Computed values

| Crystal | Space group | System | Method | Remark | Mean atomic volume [Å3/atom] | measured |
|---|---|---|---|---|---|---|
| rhodium silver phosphide Rh₅AgP | P4/mmm | - | r2SCAN | - | 14.4 | - |
| RuCo2AgCu4 | R-3m | - | SevenNet-0 (machine-learned potential) | - | 12.8 | - |
| C₁₂H₈N₂Se₄ | P-1 | - | rVV10 | - | 12.3 | - |
| Sr2Al2Te5 | P-3m1 | - | rev-vdW-DF2 | - | 35.2 | - |
| GeSi₂O₆ | C222 | - | r2SCAN | - | 14.5 | - |
| WMo3 | P2/m | - | PBEsol | - | 15.4 | - |
| gallium aluminum telluride Ga₂AlTe₄ | P1 | - | PET-OMat-S (machine-learned potential) | - | 33.7 | - |
| Mn2N | P63/mmc | - | revTPSS | - | 8.6 | - |
| indium gallium thallium selenide InGa₃Tl₄Se₈ | P3m1 | - | r2SCAN+D3(BJ) | - | 28.1 | - |
| WTiS₂Se₂ | P-6m2 | +1.2% isotropic strain within the (0001) plane | rev-vdW-DF2 | - | 20.1 | - |
| D1a WNi₄ | - | +2.4% [110] uniaxial strain | PET-OMat-S (machine-learned potential) | - | 11.8 | unstrained WNi4 (I4/m): volume 11.67 Å³/atom (diffraction) |
| indium tantalum vanadium oxide In₆TaVO₈ | Pmm2 | -1.6% isotropic strain within the (001) plane | PBEsol | doubtful: the cell isn't fully relaxed | 18.4 | - |
| orthorhombic tungsten trioxide | Pbcn | -1% isotropic strain within the (001) plane | r2SCAN | - | 13.3 | unstrained WO3 (P21/c): volume 13.24 Å³/atom (diffraction) |
| Sn₂ZrS₄Te₂ | P-3m1 | at 8 gigapascals | rev-vdW-DF2 | - | 21.9 | - |
| HfZrTi₂S₄Se₄ | C2/m | at 4 gigapascals | rVV10 | - | 20.9 | - |
| barium copper oxide BaCu₂O₂ | I4₁/amd | +2% [001] uniaxial strain | r2SCAN | - | 16.5 | unstrained BaCu2O2 (I41/amd): volume 16.48 Å³/atom (diffraction) |